Calculated properties

According to r2SCAN+SOC, KSe4TeTl (space group #8) (+2.4% biaxial strain in the (001) plane, other dimensions held) has a calculated Eg of 0.92 eV. At the r2SCAN+rVV10 level, SeSnTe (space group #164) (on the lattice of TiSeTe) shows a calculated Eg of 0.00 eV. At the hybrid DFT (HSE06) level, AgCs2F5 (space group #123) shows a calculated Eg of 1.74 eV. At the HISS level, AgIrS2 (space group #164) (on the lattice of NaIrS2) shows a calculated Eg of 1.95 eV. Experimentally, unstrained HfS2 (CdI2-type layered hexagonal, P-3m1) has a band gap of 2.01 eV (single crystal, 300 K, optical absorption). According to HSE06+D3(BJ), 1T-hafnium(IV) sulfide (+0.75% biaxial strain in the (0001) plane) has a calculated Eg of 1.88 eV. According to DFT (PBEsol), Ta4NbW (space group C2/m) (+1.6% biaxial strain in the (010) plane, other dimensions held) has a calculated Eg of 0.00 eV. At the DFT (r2SCAN) level, SrBi2S6 (space group P-31m) shows a calculated Eg of 0.22 eV. At the hybrid DFT (HSE06) level, BiLaNa2S4 (space group #10) shows a calculated Eg of 2.54 eV. At the hybrid DFT (HSE06) level, ordered SnSe0.5S1.5 (space group #166) (+2.4% biaxial strain in the (0001) plane) shows a calculated Eg of 1.53 eV. At the hybrid DFT (HSE06) level, GeI2Sr4Te (space group #10) (+3% uniaxial strain along [100]) shows a calculated Eg of 0.70 eV. According to hybrid DFT (HSE06), Ni2Ta (space group #65) (on the lattice of TaRh2) has a calculated Eg of 0.00 eV. According to hybrid DFT (HSE06), SrMg3S4 (space group Cmmm) has a calculated Eg of 3.23 eV. According to r2SCAN+D3(BJ), GeI6Na2Sr (space group #146) (on the lattice of Na2SrSnI6) has a calculated Eg of 3.28 eV. According to rMS-RPBEl, cubic Zr2C (space group Fd-3m) has a calculated Eg of 0.00 eV. According to DD-PBE0, dehydroxylated pyrophyllite (Al2Si4O11) (space group P-1) (+0.75% biaxial strain in the (001) plane) has a calculated Eg of 8.65 eV. In experiments on ZnTe (phase not stated), the band gap is 2.26 eV (300 K, direct; zincblende and wurtzite not distinguished). At the evGW0@PBEsol level, zinc telluride (ZnTe) (space group #181) shows a calculated Eg of 1.20 eV.